According to r²SCAN, CrSi₃₅C₃₆ (P3m1) (remark: the magnetic order is undecided) has a total magnetic moment per atom of 0.03 Bohr magnetons per atom.

At the G0W0 with spin-orbit coupling level, ordered ZnSe₀.₂S₀.₈ (I4̄) shows a calculated bandgap of 3.39 eV.

At the r2SCAN+rVV10 level, the (101̄2) surface of SrIn₃ (P6₃/mmc) shows a surface energy σ of 0.73 J/m^2.

According to G0W0@HSE06, In₃PTe₃ (Pmn2₁) (start: HSE06) has a minimum direct G0W0 band gap (HSE06 starting point) of 0.90 eV and a smallest vertical gap relative to the band gap E_g, both from HSE06-based G₀W₀ of 0.00 eV.

At the r²SCAN level, Hf4NiSi (P4/mcc) (remark: the magnetic order is undecided) shows a total magnetic moment per atom of 0.07 Bohr magnetons per atom.

According to r2SCAN+U, PrFeGe₂O₇ (P2₁/c) (remark: 4f moments left out) has a total magnetic moment per atom of 0.00 Bohr magnetons per atom.

At the PBE0 level, Ca₁₂RuV₇O₃₂ (P1) (remark: the magnetic order is undecided) shows a largest local moment of 0.49 Bohr magnetons and a μ_0M_s of 0.02 T.

At the r²SCAN level, the (111̄) surface of monoclinic silver monoxide shows a surface energy σ of 0.87 J/m^2.

At the r2SCAN+rVV10 level, Ba₃PtO₄ (I4/mmm) shows a calculated bandgap of 2.10 eV.

At the r2SCAN+rVV10, quasi-harmonic to first order level, Bi6WO12 (R-3) shows a c-axis CTE at 300 K (r2SCAN) of 13.1 ×10⁻⁶ K⁻¹.

At the HSE06 level, Mg3(AsO4)2 (R-3m) shows a calculated minimum direct band gap of 4.92 eV and a calculated E_g^SOC of 4.89 eV.

When PdZn (P4/mmm) is measured, the volume is 14.06 Å³/atom (diffraction). At the r²SCAN level, L10 PdZn shows an atomic volume of 13.9 Å³ per atom.

At the HSE06 level, a neutral vacancy on the oxygen sublattice in Ba₂SrTeO₆ (R3̄) (O-rich) shows an E_f of 3.78 eV.

At the r²SCAN level, BaBeSiO₄ (Cm) shows a high-frequency dielectric constant ε_∞ of 2.82, a frequency of the softest optical mode at the Brillouin-zone center of 63 cm-1 and a highest phonon frequency at Γ with the non-analytical term correction of 1062 cm-1.

At the r²SCAN level, AlSiTe₃ (P3̄1m) shows an atomic volume of 30.6 Å³ per atom.

At the PBEsol, at the ground state's structure level, NaYSe₂ (Pmmn) shows an estimated depth of the Ce³⁺ 5d level below the conduction band edge of 0.28 eV.

According to r²SCAN, the (111) surface of A15 V₃Sb has a WF of 4.03 eV.

At the HSE06 level, In₁₀Ge₂O₁₉ (Cmc2₁) shows a calculated bandgap of 2.41 eV.

According to r2SCAN+rVV10, PbSnTe₂ (R3̄m) has a density of 7.32 g/cc, an E_compound − E_competing phases of 5 meV/atom and an energy of cohesion of 3.28 eV/atom.

According to r2SCAN+rVV10, ZrHg₇As₁₆ (C2) has an enthalpy of formation of 0.06 eV/atom.

At the r²SCAN level, VCo47Ga16 (Fmm2) shows an atomic volume of 11.5 Å³ per atom.

At the r²SCAN level, Ca₂Rh₃Al (R3̄m) shows a total magnetic moment per atom of 0.00 Bohr magnetons per atom.

According to r²SCAN, Au2TiAl (Fm-3m) has a G-modulus of 28 GPa and an E of 81 GPa.

According to r²SCAN, Cu2HgSnTe3Se (Cm) has a density of 6.54 g/cc, an E_compound − E_competing phases of 16 meV/atom and an energy of cohesion of 2.82 eV/atom.

At the r²SCAN level, the (11-22) surface of Hf2NiAl3 (P63/mmc) shows a WF of 4.08 eV.

According to r²SCAN, CuAl8Si7O28 (P1) has an atomic volume of 10.7 Å³ per atom.

At the r²SCAN level, the (011̄1) surface of Lu₂CoGa₃ (P3̄m1) shows a WF of 3.64 eV.

At the r²SCAN level, the (110) surface of Heusler Ni2TiGa (Fm-3m) shows a CO adsorption energy (r2SCAN) of -2.442 eV.

According to HSE06, YCrO4 (I41/amd) has an enthalpy of formation of -2.59 eV/atom.

At the r2SCAN+rVV10 level, MgCd2ZnS4 (I-42m) shows an atomic volume of 22.9 Å³ per atom.

According to band alignment (HSE06, as a correction to r2SCAN+rVV10), the (001) surface of ordered CuAlTe₀.₅S₁.₅ (C2) has an energy difference E_C − E(H⁺/H₂) at pH 7 (HSE06, vacuum scale) of 0.34 eV, a HSE06 driving force for water oxidation at pH 7 of 0.81 eV and a lesser of the H₂ and O₂ evolution margins in neutral water at the lowest-energy facet with the HSE06 hybrid functional of 0.34 eV.

At the DD-r2SCANH with spin-orbit coupling level, RbLi₂AsSe₄ (I4̄2m) shows a calculated bandgap of 2.48 eV.